DFT results

crystal	symmetry	case	theory	remark	result	expt.
Ru	Fm-3m	(311) surface, 9.2 Å film	optB88-vdW	-	DOS near EF (about ±0.2 eV) 1.425 states/eV per atom	-
PtNi₃GeSi₃	Pm	-	SevenNet-0 (machine-learned potential)	-	incompressibility 149 GPa	-
InYCl₂	R3m	freestanding sheet, 3 layers	DFT-LDA	-	DOS near EF (about ±0.2 eV) 0.997 states/eV per atom	-
WCrAl10	P312	Ga substituting for Al (site 2 of 5), 1 in 30	GGA-PBE	-	unit-cell parameter a 4.878 Å; c 8.818 Å; average distance from the dopant site to its 12 nearest neighbors 2.805 Å; relative change in volume per atom 0.129 %	-
ordered Ga₀.₂Al₀.₈N (100)	C2/m	4.2 Å film	GGA-PBE	-	electron work function 4.9 eV	-
alpha-GeSe	-	freestanding sheet, 2 layers	rev-vdW-DF2	-	IP 4.7 eV	GeSe (orthorhombic (GeS-type, Pnma)): ionisation energy 5.47 eV (photoemission)
GeSi₂	P1	point defect B_Si (site 2 of 8), 1 in 16	GGA-PBE	-	substitution energy E_sub 0.7 eV	-
Ta2O5	Pmmn	(010) surface, 13.1 Å film	GGA-PBEsol	-	theoretical minimum vertical band gap 1.798 eV	bulk Ta2O5 (Amm2): band gap 4.0 eV (powder, diffuse reflectance)
SnSi3	Cmcm	(001) surface, 8.0 Å film, hydrogen-capped	r²SCAN	-	CBM depth below vacuum 3.4 eV	-
BiSb₃Te₆	Pm	freestanding sheet, 2 layers	PBE+D3(BJ)	-	IP 4.7 eV	-
ordered Sr₀.₆Ca₀.₄O	C2/m	-	GGA-PBE	-	theoretical largest energy gap near the Fermi level 3.387 eV; theoretical energy gap between occupied and unoccupied states 3.387 eV	-
CaB6	Pm-3m	C substituting for B, 8.33% C	r²SCAN	-	theoretical energy gap between occupied and unoccupied states 0.000 eV	-
Al₆Co (001)	C2/m	6.3 Å film	GGA-PBE	-	surface energy σ 0.9 J/m²	-
AlInCdO₄	R3m	-	MACE-MPA-0+D3(BJ) (machine-learned potential)	-	incompressibility 151 GPa	-
Al₅In₂P₇	Cm	neutral point defect V_In (site 1 of 2), 42-atom cell	GGA-PBE	doubtful: the moment doesn't fit the electron count, so bands are partly filled on this k-mesh	theoretical largest energy gap near the Fermi level 0.581 eV; theoretical energy gap between occupied and unoccupied states 0.000 eV	-
Ga₅InN₆	Cm	neutral point defect V_Ga (site 5 of 5), 36-atom cell, from the pure elements	MACE-MPA-0 (machine-learned potential)	-	energy of formation 6.0 eV	-
L12 Al₃Ce	-	-	GGA-PBEsol	-	cell volume per atom 20 A^3/atom	-
ordered GaSe₀.₅S₀.₅	R3m	freestanding sheet, 2 layers	GLLB-SC	-	theoretical band gap 2.8 eV	-
AlB2-type ScB₂	-	-	MACE-MPA-0 (machine-learned potential)	-	E_f -0.9 eV/atom	formation enthalpy -307 kJ/mol, or -1.06 eV/atom (298 K, solute-solvent drop calorimetry)
ordered HfTe₁.₅S₁.₅	-	point defect Se_S (next to 2 Hf and 2 Te) in a sheet, 16.7% Se	GGA-PBE	-	thickness t measured between outermost atomic centres 6.887 Å; average distance from the dopant site to its 4 nearest neighbors 2.772 Å; relative change in area per atom 1.308 %	-
PbTe (010)	P6₃/mmc	3.9 Å film	GGA-PBEsol	-	theoretical band gap 0.0 eV	bulk PbTe (Fm-3m): band gap 0.29 eV (bulk)
AgAl	R-3m	-	GGA-PBE	-	DOS near EF (about ±0.4 eV) 0.363 states/eV per atom	-
Sn₂K₂CTe (11-20)	P3m1	3.8 Å film	DFT-LDA	-	electron work function 2.9 eV	-
Sc₄InYN₆	Cmmm	-	PET-MAD-S 1.6 (machine-learned potential)	-	incompressibility 181 GPa	-
Au (001)	-	10.3 Å film	EAM (force field)	-	surface energy σ 0.6 J/m²	Au (fcc, Fm-3m): mean surface energy 1.4 J/m²
α′-Ga₂S₃ (010)	Cc	6.6 Å film	AM05	-	IP 5.8 eV	-
InAgAu₃	P3m1	point defect Sn_In, 1 in 6	GGA-PBE	-	substitution energy E_sub 0.1 eV	-
ordered Mg₀.₅Zn₀.₅O (11-20)	P3m1	9.8 Å film	HSE06@PBE	-	IP 7.2 eV	-
Al2TaNbN4O2	P1	neutral N vacancy (site 4 of 4), 30-atom cell	HSE06+D3(BJ)	-	theoretical energy gap between occupied and unoccupied states 1.518 eV; total magnetic moment per cell 1 μ_B; largest atomic spin magnetic moment 0.234 μ_B	-
CdZnMg₄O₆	C2/m	-	GGA-PBE	-	me* 0.28 mₑ	-
WMoSTe3	P3m1	neutral S vacancy, 24-atom cell, from the pure elements	rVV10	-	energy of formation 3.8 eV	-
TaScB₄	Pmmm	point defect P_B (site 1 of 2), 12.5% P	GGA-PBEsol	-	unit-cell parameter a 3.151 Å; unit-cell parameter b 3.420 Å; c 5.475 Å; average distance from the dopant site to its 3 nearest neighbors 1.943 Å; relative change in volume per atom 6.327 %	-